beta-BeO by GGA-PBE -> calculated E_g^dir 7.292 eV [observed: BeO (P63mc): band gap 10.6 eV]
Na9Ga4 (Cmcm), +2% biaxial strain in the (001) plane by r²SCAN -> strain energy 2.929 meV/atom, average in-plane stress (tensile positive) 0.888 GPa
AlB5N6 (P-62m), -4.5% uniaxial strain along [1-100] by PBE+D3(BJ) -> calculated E_g^dir 3.840 eV
HfTiV2Si4 (Pm) by PET-OMat-S (machine-learned potential) -> volume 14.7 Å^3/atom
BaSe (Fm-3m, no. 225), lattice parameters set to BaS values by GW (G₀W₀@PBE) -> calculated E_g 2.92 eV [observed: unstrained BaSe (NaCl type, Fm-3m): band gap 3.42 eV (single crystal, 2 K, indirect, X conduction band to Gamma valence band)]
GeSi2N4 (P21/m, no. 11), +0.5% biaxial strain parallel to (100) by GFN1-xTB (tight binding) -> strain energy 0.577 meV/atom, average in-plane stress (tensile positive) 1.556 GPa
TiTaW2 (Cmm2, no. 35) by GGA-PBEsol -> volume 16.2 Å^3/atom
Sr2TiFeO6 (Fm-3m, no. 225), ε_[110] = +3%, uniaxial by r²SCAN -> uniaxial stress (+ tensile, − compressive) 3.906 GPa
ordered TiS1.5Se0.5 (P3m1, no. 156) by PBE+rVV10L -> volume 20.2 Å^3/atom
Al5PAs4 (R3m), -0.5% biaxial strain in the (0001) plane by vdW-DF-cx -> orientationally averaged effective hole mass (harmonic average) 0.274 m_0, strain energy 0.580 meV/atom, average in-plane stress (tensile positive) -0.830 GPa
Al2AsSb (P3m1), -1% biaxial strain in the (0001) plane by GGA-PBEsol -> minimum optical phonon frequency ω_min at the Γ point (imaginary modes negative) 33.30 cm⁻¹
Ag2NiSn (F-43m, no. 216), ε_[001] = -0.5%, uniaxial by LAK -> density of states within about 0.2 eV of the Fermi energy 0.377 states/eV per atom, mean Fermi speed 8.927 10⁵ m/s
B1 InAs by PW91 (remark: without LO-TO splitting) -> highest Γ-point phonon frequency 105 cm⁻¹ [observed: InAs (F-43m): highest zone-centre phonon 214.8 cm⁻¹]
PbNdV2O5 (P4/mmm, no. 123) by GGA-PBEsol -> cell length a 3.840 Å, unit-cell parameter c 7.264 Å, crystallographic density D_x 8.266 g/cm³, avg. NN distance r_NN 2.079 Å
AgReO4 (I41/a) by RPBE -> m_e* 1.08 m_0
SnSe2, sheet, +0.5% biaxial strain in its plane by PBEsol+D3(BJ) -> CBM depth below vacuum 5.39 eV
Lu6Fe7Cu16 (Fm-3m, no. 225) by GGA-PBE -> ΔE_f -0.07 eV per atom
MnVAsSb (P3m1) by SevenNet-l3i5 (machine-learned potential) -> C44 54.77 GPa, ν_H 0.341, polycrystalline longitudinal sound velocity 4.308 km s⁻¹, polycrystalline transverse sound velocity 2.114 km s⁻¹, θ_D from elastic constants 266.7 K
rock-salt MgS, -1.5% biaxial strain parallel to (001) by GW (G₀W₀@PBE) -> calculated E_g^dir 5.168 eV
B3 AlP, -0.8% biaxial strain parallel to (001) by GFN1-xTB (tight binding) -> volume 21.3 Å^3/atom
GeSe2, sheet by HSE -> CBM depth below vacuum 4.10 eV
CdZn2O3 (I-4m2) by GGA-PBE -> cell length a 3.372 Å, unit-cell parameter c 14.56 Å, crystallographic density D_x 5.839 g/cm³, avg. NN distance r_NN 2.047 Å
ZnPb3O4 (P4mm, no. 99), ε_[100] = +1%, uniaxial by revPBE+D3(BJ) -> calculated E_g 1.33 eV
Ba2TiSnO6 (P4/mmm, no. 123) by GGA-PBE -> cell length a 4.119 Å, unit-cell parameter c 8.197 Å, crystallographic density D_x 6.414 g/cm³, avg. NN distance r_NN 2.192 Å, shortest bond length from Ba to its first coordination sphere 2.860 Å, distance from Ba to its farthest first-shell neighbor 2.951 Å
hexagonal WSi2, +2.25% biaxial strain parallel to (10-10) by GGA-PBEsol -> strain energy 21.31 meV/atom, average in-plane stress (tensile positive) 11.00 GPa
TiTaNb2Rh4 (Amm2, no. 38) by GGA-PBE -> density of states within about 0.2 eV of the Fermi energy 0.473 states/eV per atom
Ir (Fd-3m, no. 227) by optB88-vdW -> volume 15.8 Å^3/atom [observed: Ir (Fm-3m): volume 14.15 Å³/atom (diffraction)]
Cd2Mg2S3Te (P3m1, no. 156) by HSE -> calculated E_g^dir 1.276 eV
Ba2MnNiO6 (P4/mmm, no. 123), ε_[110] = -0.5%, uniaxial by GGA-PBEsol -> magnetization M 0.42 μ_B/atom
MoTe2, sheet, +2.4% biaxial strain in its plane by rSCAN -> calculated E_g 0.95 eV
PbO (P4/nmm, no. 129), lattice parameters set to SnO values by LDA -> minimum optical phonon frequency ω_min at the Γ point (imaginary modes negative) 96.83 cm⁻¹
BaSrSb4O12 (P2/m, no. 10), -1.5% biaxial strain parallel to (001) by GGA-PBE -> volume 15.5 Å^3/atom